According to r2SCAN, α-Ge3N4 (under biaxial strain of +1.2% in the (11-20) plane) has an average volume per atom of 12.6 Å³ per atom. According to PET-OMAD-S (machine-learned potential), Hf2PdAu3 [P4mm] has an average volume per atom of 17.5 Å³ per atom. At the PBEsol level, Y2LiSn [P4/mmm] shows an average volume per atom of 24.7 Å³ per atom. According to PBEsol, ordered Cd0.25Hg0.25Zn0.5Te [Cm] has an average volume per atom of 31.0 Å³ per atom. According to r²SCAN-L, MgZn2O3 [I4/mmm] (under biaxial strain of +0.75% in the (001) plane) has an average volume per atom of 9.8 Å³ per atom. At the LDA level, NbSi2 [Cmcm] shows an average volume per atom of 14.7 Å³ per atom. In the lab, NbSi2 (P6222) shows a volume of 14.60 Å³/atom (diffraction). At the optPBE-vdW level, LiBSiO4 [I-4] shows an average volume per atom of 9.6 Å³ per atom. When it is measured, the volume is 9.29 Å³/atom (diffraction). According to BEEF-vdW, ordered HgSe0.75Te0.25 [R3m] has an average volume per atom of 33.5 Å³ per atom. At the HSE06 level, Ca2PdCuP2 [P-6m2] shows an average volume per atom of 19.3 Å³ per atom. According to SevenNet-0 (machine-learned potential), Ir2PdMg3 [Cmmm] has an average volume per atom of 15.5 Å³ per atom. According to r2SCAN, MgZn5S2Se4 [Cm] has an average volume per atom of 22.2 Å³ per atom. According to EAM (force field), Mo3Cu2Al3 [P3m1] has an average volume per atom of 16.6 Å³ per atom.